Computed values

Ga6P4SbAs (Pm), (001)-plane biaxial strain: -3.6%
functional: HSE06@PBE
computed E_g: 0.81 eV

CuCr2Se4 (Fd-3m), -0.8% uniaxial strain along [001]
functional: PBEsol
density of states within about 0.4 eV of the Fermi energy: 0.344 states/eV per atom
spin polarization ratio near the Fermi energy: 67.05 %
largest local magnetic moment (spin contribution): 2.755 μB
energy difference ΔE with respect to the unstrained lattice: 0.328 meV/atom
σ (uniaxial, tension positive): -0.639 GPa
experiment: CuCr2Se4 (Fd-3m): ordered moment = 2.64 μB (for Cr, by polarised neutron diffraction, on a single crystal)

K3Au3Sb2 (R-3m), -1.5% uniaxial deformation along [0001]
functional: PET-OMat-S (machine-learned potential)
volume per atom: 31.8 Å³ per atom
experiment: unstrained K3Au3Sb2 (R-3m): volume = 29.83 Å³/atom (diffraction)

ordered YTa0.5Nb0.5O4 (C2), under uniaxial strain of +3% in the [010] direction, other dimensions fixed
functional: PBE
energy difference ΔE with respect to the unstrained lattice: 6.127 meV/atom
σ (uniaxial, tension positive): 5.366 GPa

CuO, 2D sheet, in-plane uniaxial ε = +2.4%, ⊥ shortest lattice translation
functional: revPBE
vacuum work function: 4.71 eV

NiSnNb2O8 (C2/m), -0.5% biaxial strain in the (001) plane
functional: PET-OMat-S (machine-learned potential)
energy difference ΔE with respect to the unstrained lattice: 0.439 meV/atom
mean in-plane stress (negative in compression): -0.967 GPa

Zn2Cu (Fd-3m)
functional: PBE
crystallographic density D_x: 7.682 g/cm³
mean NN distance: 2.599 Å
lattice parameter along the a axis: 6.952 Å
mean Zn-site bond distance (CN = 6): 2.458 Å
experiment: Zn2Cu (danbaite, cubic): density = 7.36 g/cm³ (calculated from cell, X-ray)

Zr3Al (Pm-3n)
functional: PET-OMat-S (machine-learned potential)
volume per atom: 21.2 Å³ per atom
experiment: Zr3Al (Pm-3m): volume = 21.18 Å³/atom (diffraction)

ordered W0.5Mo0.5O3 (Amm2), (001)-plane biaxial strain: +2%
functional: PBEsol
lowest zone-center optical phonon frequency (negative if imaginary): -201.6 cm⁻¹

Cs4CdPb3Br12 (Im-3m), -1.2% biaxial strain in the (001) plane
functional: r2SCAN
energy difference ΔE with respect to the unstrained lattice: 2.288 meV/atom
mean in-plane stress (negative in compression): -0.722 GPa

ordered Sn0.5GeSi1.5N4 (Pm), pressure: 5 GPa
functional: PBEsol
remark: doubtful
hole conductivity effective mass (directional harmonic mean): 2.355 m_0

Sc2InAlN4 (R3m), +0.5% biaxial strain in the (0001) plane
functional: PBEsol
effective mass of electrons: 0.44 m_0